Q: What does PBE give for CoCuSi$_{2}$ (space group Pmn2$_{1}$)?
A: The unit cell dimension a is 3.417 Å, the b-axis length is 5.182 Å, the c-axis lattice parameter is 5.675 Å, the theoretical density is 5.905 g/cm3, the nearest-neighbor distance averaged over all atoms is 2.294 Å and the shortest interatomic distance d$_{min}$ is 2.281 Å.

Task: estimate the LDA result for orthorhombic Na4SeSO8 (space group F222, #22).
Answer: formation energy per atom -1.8 eV per atom

Task: estimate the PBE result for a substitutional P impurity at the C site (site 5 of 6) in TaSiC$_{2}$ (space group P3m1) (1 in 18).
Answer: near-Fermi-level density of states (DOS, window half-width ≈ 0.4 eV) 0.325 states/eV per atom

Q: What does r2SCAN give for a neutral C-site vacancy in Zr$_{2}$RuC (space group P6$_{3}$/mmc) (32-atom cell, from the pure elements)?
A: The E$_{form}$ is 2.1 eV.

Task: estimate the LAK result for a neutral Al-on-Ni antisite (14-fold site) in IrCo$_{2}$Ni$_{3}$Al$_{6}$ (space group I4/mmm) (24-atom cell, from the pure elements) (remark: doubtful: it includes the strain energy of another functional's geometry).
Answer: E$_{form}$ 1.2 eV

Task: estimate the PBE result for a neutral B interstitial defect in TaNbN$_{2}$ (space group P$\bar{6}$m2) (36-atom cell, from the pure elements) (remark: doubtful: it includes the strain energy of another functional's geometry).
Answer: E$_{form}$ 5.4 eV

Task: estimate the PBEsol result for a substitutional Si impurity at the Al site (4-fold site) in BaIn$_{2}$Al$_{2}$ (space group Imm2) (25% Si).
Answer: near-Fermi-level density of states (DOS, window half-width ≈ 0.4 eV) 0.323 states/eV per atom

Q: What does PET-OMat-S (machine-learned potential) give for a substitutional Si impurity at the Al site (site 3 of 5) in AgAl$_{4}$ (space group P$\bar{6}$m2) (1 in 32)?
A: The substitutional energy is 0.3 eV.

Q: What does HSE06@PBE give for an InBAsP(100) slab (space group Pmn2$_{1}$) (7.4 Å film)?
A: The calculated direct band gap is 1.899 eV.

Q: What does HSE06@PBE give for β-Y2Si2O7 (space group C2/m)?
A: The calculated VBM–CBM gap is 6.7 eV.

Task: estimate the MACE-MPA-0 (machine-learned potential) result for Cd3Ga2SnO8 (space group Cm).
Answer: V/N 13 Å^3/atom

Task: estimate the PET-OMat-S+D3(BJ) (machine-learned potential) result for Sn$_{2}$GeC$_{3}$N$_{8}$ (space group Pm).
Answer: formation energy per atom 0.6 eV per atom

Task: estimate the r2SCAN result for a substitutional Br impurity at the S site in a sheet of MoS$_{2}$ (1 in 24).
Answer: unit cell dimension a 3.203 Å, thickness excluding van der Waals radii 3.394 Å, mean distance between the dopant and its 3 nearest neighbours 2.633 Å and relative change in area per atom 1.213 %

Task: estimate the MACE-MPA-0 (machine-learned potential) result for a neutral Li interstitial defect in β-Ge$_{3}$N$_{4}$ (space group P6$_{3}$/m) (28-atom cell, N-rich).
Answer: E$_{form}$ -0.9 eV

Q: What does PET-MAD-S 1.6 (machine-learned potential) give for InGaNSb (space group R3m)?
A: The bulk modulus B is 69 GPa.

Q: What does PBE give for a neutral Si-site vacancy in Ta$_{2}$Si (space group Fm$\bar{3}$m) (24-atom cell, Si-rich)?
A: The E$_{form}$ is 2.5 eV.

Task: estimate the PBE result for NaGa$_{3}$ (space group Fm$\bar{3}$m).
Answer: V/N 20 Å^3/atom

Task: estimate the HSE06 result for a B$_{6}$As(10$\bar{1}$1) slab (space group R$\bar{3}$m) (9.7 Å film) (remark: doubtful: the step to a band edge, which was taken from another method's bands, may not hold here).
Answer: E$_{vac}$ − E$_{CBM}$ 5.0 eV

Q: What does r2SCAN give for the (001) surface of rutile HfO2 (space group P42/mnm) (4.9 Å film)?
A: The IP is 4.9 eV.

Task: estimate the r2SCAN result for MgCu2-type BaPd$_{2}$.
Answer: near-Fermi-level density of states (DOS, window half-width ≈ 0.4 eV) 0.230 states/eV per atom

Q: What does PBEsol give for Y$_{4}$P$_{2}$SeS$_{2}$ (space group P$\bar{4}$2m) (remark: doubtful: it includes the strain energy of another functional's geometry)?
A: The mixing energy relative to Y$_{4}$P$_{2}$Se$_{3}$ and Y$_{4}$P$_{2}$S$_{3}$ in the P$\bar{4}$3m structure is -3.933 meV per atom.

Task: estimate the PBEsol result for a FeCo$_{2}$(001) slab (space group Cmcm) (4.1 Å film).
Answer: vacuum work function 5.1 eV

Task: estimate the r²SCAN+D3(BJ)-ATM result for a neutral Li interstitial defect in Al$_{2}$SbAs (space group P$\bar{4}$m2) (32-atom cell) (remark: doubtful).
Answer: net spin magnetic moment per cell 0.222 μB and maximum local spin moment 0.004 μB

Q: What does PBEsol give for Ru$_{5}$Rh (space group C2/m)?
A: The formation energy per atom is 0.1 eV per atom.

Q: What does r2SCAN give for a neutral monovacancy in hcp Al (48-atom cell, from the pure elements) (remark: doubtful: it includes the strain energy of another functional's geometry)?
A: The E$_{form}$ is 0.6 eV.
Measurements on Al (Fm-3m) find a vacancy formation energy of 0.69 eV (bulk).

Q: What does PET-OMAD-S+D3(BJ) (machine-learned potential) give for a Ge$_{2}$Si(100) slab (space group Pmn2$_{1}$) (5.9 Å film, hydrogen-capped)?
A: The surface energy referenced to the bulk and molecular H$_{2}$ is 0.463 J/m².

Q: What does PET-MAD-S 1.6 (machine-learned potential) give for Bi$_{2}$Sb$_{2}$Se$_{3}$Te$_{3}$ (space group Cm)?
A: The bulk modulus B is 25 GPa.

Q: What does optB88-vdW give for tetragonal WSi$_{2}$ (space group I4/mmm)?
A: The V/N is 14 Å^3/atom.
In the lab, it shows a volume of 13.48 Å³/atom (diffraction).

Q: What does PBEsol give for ZrTiGe$_{2}$Si$_{2}$ (space group F222)?
A: The near-Fermi-level density of states (DOS, window half-width ≈ 0.2 eV) is 0.351 states/eV per atom.

Q: What does PBE give for a neutral Ga-site vacancy in Ga$_{4}$As$_{3}$N (space group P$\bar{4}$3m) (32-atom cell)?
A: The max. displacement of host atoms is 0.382 Å.

Q: What does HSE06@PBE give for a wurtzite MgTe(11$\bar{2}$0) slab (11.5 Å film)?
A: The E$_{vac}$ − E$_{CBM}$ is 3.0 eV.

Q: What does r2SCAN give for a GaAl$_{4}$P$_{5}$(100) slab (space group Imm2) (5.8 Å film)?
A: The IP is 5.7 eV.